Computed values

Within DFT (PBEsol), EuPt5 intermetallic (P6/mmm) is found to have a net magnetic moment μ of 1.09 μB per atom. RuIr3 (Pm-3m) (on the lattice of FeIr3) was studied in r2SCAN meta-GGA, where its mean nearest-neighbour distance equals 2.699 Å and its mean bond length between the Ru site and its 12 nearest neighbours equals 2.699 Å. PdPtGe (palladium platinum germanide) (P6_3mc) (biaxially strained by +2.4% in the (0001) plane, cell otherwise fixed) was studied in r2SCAN meta-GGA, where its D(E) averaged from about 0.2 eV below to about 0.2 eV above EF equals 0.341 states/eV per atom, its strain energy equals 22.41 meV/atom and its average of the two in-plane principal stresses (tension taken as positive) equals 8.838 GPa. Within PET-OMAD-S (machine-learned potential), In3BN2P2 (P3m1) (-2.4% biaxial strain in the (0001) plane) is found to have a volume of 16.2 Å³/atom. C2N2S3 (Pnma) (P = 6 GPa) was studied in rVV10, where its calculated VBM–CBM gap equals 1.85 eV. Within r2SCAN meta-GGA, Pd3S (palladium sulfide) (Cmcm) (under biaxial strain of +1% in the (010) plane) is found to have a volume of 15.9 Å³/atom. anti-ThCr2Si2-type BiEr2O2 (P = 2.5 GPa) was studied in MACE-MPA-0 (machine-learned potential), where its volume equals 19.8 Å³/atom. La3FeO6 (lanthanum iron oxide) (Cmc2_1) was studied in DFT (PBEsol), where its formation energy per atom equals -3.01 eV atom⁻¹. S2Sb4Se (R-3m) was studied in r2SCAN+rVV10, where its second-order elastic constant C44 equals 26.05 GPa and its Voigt-Reuss-Hill Poisson ratio ν_VRH equals 0.264. B19 AuTi (P = 10 GPa) was studied in LDA+SOC, where its D(E) averaged from about 0.2 eV below to about 0.2 eV above EF equals 1.058 states/eV per atom, its maximum spin magnetic moment on a single atom equals 0.307 μ_B and its maximum absolute local orbital moment equals 0.005 μ_B. Measurements on AuTi (orthorhombic Pmma) at ambient pressure find an ordered moment of 0.15 μB (for Ti, neutron diffraction). 4H-Ag (P63/mmc) (-2% uniaxial strain along [0001]) was studied in DFT (PBEsol), where its calculated VBM–CBM gap equals 0.00 eV. Experiment gives unstrained Ag (Fm-3m) a band gap of 0 eV (a metal, no gap). Within SevenNet-0 (machine-learned potential), Sr3MoO6 (strontium molybdenum oxide) (P2_1/c) (P = 4 GPa) is found to have a volume of 14.7 Å³/atom. Within r2SCAN meta-GGA, Ta3WB4 (tantalum tungsten boride) (P-1) is found to have a formation energy per atom of -0.75 eV atom⁻¹. FeAg2CuO4 (iron silver copper oxide) (P2/m) was studied in HSE06 hybrid DFT (remark: doubtful), where its maximum spin magnetic moment on a single atom equals 1.997 μ_B. chalcopyrite zinc tin diphosphide (under biaxial strain of +1% in the (110) plane) was studied in PBEsol+D3, where its volume equals 22.4 Å³/atom. Cd2InO6Sb (R3) (at the lattice parameters of Mg2InSbO6) was studied in r2SCAN meta-GGA, where its second-order elastic constant C33 equals 294.8 GPa, its second-order elastic constant C44 equals 86.13 GPa, its Voigt-Reuss-Hill Poisson ratio ν_VRH equals 0.387, its longitudinal sound velocity vl (polycrystalline) equals 6.805 km/s, its polycrystalline transverse sound velocity equals 2.922 km/s and its Debye temperature from elastic constants equals 439.5 K. Cd5MgSeTe5 (P3m1) was studied in SCAN0, where its calculated VBM–CBM gap equals 2.39 eV. Within DFT-LDA, Ir2Ni4Sn2C (P4/mmm) is found to have a formation energy per atom of -0.03 eV atom⁻¹. CdKNaS4Sn (I-4) was studied in DFT (PBEsol), where its electron effective mass m* equals 0.28 m_e. Ti7Sb (titanium antimonide) (I4/mmm) was studied in DFT (PBEsol), where its D(E) averaged from about 0.2 eV below to about 0.2 eV above EF equals 1.350 states/eV per atom. Within r2SCAN meta-GGA, C40 TaSi2 (P6422) (+1.5% biaxial strain in the (0001) plane) is found to have a volume of 14.8 Å³/atom. Experimentally, unstrained TaSi2 (P6422) has a volume of 14.47 Å³/atom (diffraction). CuF3 (copper trifluoride) (C2/m) was studied in SOGGA11-X, where its 589 nm extinction coefficient equals 0.000. Within r2SCAN meta-GGA, CaWMnP2 (I-4m2) (+1% uniaxial strain along [100]) (remark: doubtful) is found to have a volume of 17.9 Å³/atom. Within PBEsol+DMFT, CoO6Pb2Te (R-3) is found to have a largest long-lived d-shell local moment in the paramagnetic state of 2.857 μ_B and a largest unscreened (instantaneous) d-shell local moment of 2.884 μ_B.